First-principles data

| formula | space group | system | method | volume [Å3/atom] | experimental value |
|---|---|---|---|---|---|
| ZrNi2Si2 | I4/mmm, #139 | at p = 10 GPa | r2SCAN-L | 13.0 | ZrNi2Si2 (I4/mmm) at ambient pressure: volume 13.61 Å³/atom (diffraction) |